Calculated properties

## Sr<sub>2</sub>MnO<sub>3</sub> (Immm, orthorhombic)
r²SCAN results
net magnetic moment: 0.6 μB per atom

## FeRhCoSi (F-43m, cubic)
MACE-MPA-0 (machine-learned potential) results
volume: 12 Å³ per atom

## NbMn<sub>4</sub>Pb (F-43m, cubic)
r²SCAN results
lowest optical phonon at the zone centre (negative if imaginary): -57.25 cm⁻¹

## CsClF<sub>6</sub> (R-3m, rhombohedral), +1% [11-20] uniaxial strain
HSE results
computed smallest direct gap: 4.745 eV

## CrAlS<sub>3</sub> (Cmc2<sub>1</sub>, orthorhombic)
PBEsol0 results
net magnetic moment: 0.6 μB per atom

## ordered Mg<sub>0.5</sub>Zn<sub>0.5</sub>Se (I-42d, tetragonal)
GGA-PBEsol results
hole mass (harmonic mean over directions): 0.350 m_e
shear modulus (Hill average): 20.08 GPa
Young's modulus (Hill average): 53.79 GPa
energy relative to the P-4m2 structure: -5.07 meV/atom
Poisson's ratio (Hill average): 0.339

## K<sub>4</sub>Na<sub>2</sub>AsP (P-6m2, hexagonal)
SevenNet-l3i5 (machine-learned potential) results
shear modulus (Hill average): 9.23 GPa
Young's modulus (Hill average): 23.58 GPa
elastic constant C11: 31.68 GPa
elastic constant C12: 13.90 GPa
elastic constant C13: 11.29 GPa
elastic constant C33: 24.71 GPa

## Zn4Sn2TeSe5 (C2/m)
r²SCAN results
volume: 22 Å³ per atom

## rhombohedral lanthanum aluminate, +0.8% biaxial strain parallel to (10-10)
B3LYP results
computed band gap: 5.7 eV
measured: unstrained LaAlO3 (perovskite, R-3c): band gap 5.6 eV

## CuHg2ScTe4 (Cm)
HSE results
computed smallest direct gap: 1.111 eV

## SbSBr (antimony sulfobromide) (C2/m, monoclinic), 4 GPa
LDA results
volume: 23 Å³ per atom
measured: SbSBr (Pnma) at ambient pressure: volume 26.18 Å³/atom (diffraction)

## Zn3AgCu2 (P4/mmm)
GGA-PBEsol results
lowest optical phonon at the zone centre (negative if imaginary): 80.84 cm⁻¹
resistivity from phonons at 300 K (in the basal plane): 4.617 μΩ cm
resistivity from phonons at 300 K (along c): 5.876 μΩ cm
electron-phonon coupling constant λ: 0.327
electrons' mean free path at 300 K: 17.08 nm

## Sc<sub>2</sub>FePd (P4/mmm, tetragonal)
GGA-PBEsol results
lowest optical phonon at the zone centre (negative if imaginary): 143.2 cm⁻¹

## Zn2GaNO2 (Cmc21)
HSE results
computed smallest direct gap: 2.641 eV

## ScInAl<sub>2</sub>N<sub>4</sub> (C2/m, monoclinic)
GGA-PBEsol results
formation energy: -1.1 eV per atom

## Li<sub>3</sub>Ag (Cmmm, orthorhombic)
HSE results
remark: doubtful: it includes the strain energy of another functional's geometry
formation energy: -0.1 eV per atom

## CaMgSi2N4 (I-4)
GGA-PBEsol results
formation energy: -1.3 eV per atom

## ordered Ba<sub>0.5</sub>Ca<sub>0.5</sub> (P6<sub>3</sub>/mmc, hexagonal)
r²SCAN results
density: 2.796 g/cm³
mean distance to the nearest neighbour: 4.188 Å
lattice constant a: 4.188 Å
lattice constant c: 13.88 Å
mean distance from the Ca site to its 12 nearest neighbours: 4.208 Å

## SrAgO<sub>2</sub> (C2/m, monoclinic)
GGA-PBEsol results
remark: doubtful
mean electronic relative permittivity: 10.65
long-wavelength refractive index (mean over directions): 3.264

## Sr<sub>4</sub>Sb<sub>2</sub>O (I4mm, tetragonal), +1.2% biaxial strain parallel to (001)
GGA-PBEsol results
remark: without LO-TO splitting
highest zone-center phonon frequency: 278 cm⁻¹

## Mg<sub>2</sub>ZrN<sub>2</sub> (P-3m1, trigonal)
GGA-PBEsol results
lowest optical phonon at the zone centre (negative if imaginary): 171.6 cm⁻¹
resistivity from phonons at 300 K (in the basal plane): 13.14 μΩ cm
resistivity from phonons at 300 K (along c): 74.68 μΩ cm
electron-phonon coupling constant λ: 0.348
electrons' mean free path at 300 K: 13.09 nm

## BeCdSe<sub>2</sub> (P-4m2, tetragonal), +1% biaxial strain parallel to (001)
HSE results
computed band gap: 2.5 eV

## Cd<sub>2</sub>Sn<sub>4</sub>Se<sub>5</sub>Te (P3m1, trigonal)
SCAN results
computed band gap: 0.0 eV

## Cs<sub>2</sub>Y<sub>2</sub>CaMgSe<sub>6</sub> (Amm2, orthorhombic)
GGA-PBEsol results
bulk modulus: 21 GPa

## Ru<sub>3</sub>Rh (Pm-3m, cubic)
rSCAN results
remark: doubtful: it includes the strain energy of another functional's geometry
energy of mixing from Rh and Ru in the Fm-3m structure: -10.92 meV/atom

## α-tantalum, [110]–[001] shear strain: +6.75%
HSE12s results
computed band gap: 0.0 eV
measured: unstrained Ta (Im-3m): band gap 0 eV (a metal, no gap)

## β-Si3N4 (P63/m)
DD-RSH-CAM results
computed band gap: 7.0 eV
measured: Si3N4 (amorphous): band gap 5.0 eV (stoichiometric)

## Ga<sub>3</sub>AlSb<sub>3</sub>As (Cm, monoclinic)
HISS results
hole mass (harmonic mean over directions): 0.148 m_e
shear modulus (Hill average): 41.14 GPa
Young's modulus (Hill average): 101.6 GPa
highest zone-centre vibration of the computed cell: 346.4 cm⁻¹
Poisson's ratio (Hill average): 0.235
Vickers hardness (empirical estimate): 6.212 GPa

## RbHS (rubidium hydrosulfide) (Cmcm, orthorhombic)
r²SCAN+D3(BJ)-ATM results
volume: 25 Å³ per atom

## Pt<sub>4</sub>Cu<sub>3</sub> (R3, rhombohedral)
HSE results
density of states within about 0.2 eV of the Fermi level: 0.532 states/eV per atom
shear modulus (Hill average): 61.54 GPa
Young's modulus (Hill average): 167.9 GPa
elastic constant C11: 306.5 GPa
elastic constant C12: 162.4 GPa
elastic constant C13: 151.1 GPa

## LiSrIrH<sub>6</sub> (F-43m, cubic)
r²SCAN results
density: 4.973 g/cm³
mean distance to the nearest neighbour: 1.873 Å
lattice constant a: 7.313 Å
mean distance from the Li site to its 12 nearest neighbours: 2.590 Å

## Zr<sub>2</sub>Al<sub>3</sub> (P4/m, tetragonal)
GGA-PBEsol results
formation energy: -0.5 eV per atom
measured: Zr2Al3 (orthorhombic Zr2Al3 type (oF40), Fdd2): formation enthalpy -298 kJ/mol (298 K, solution calorimetry in liquid Al)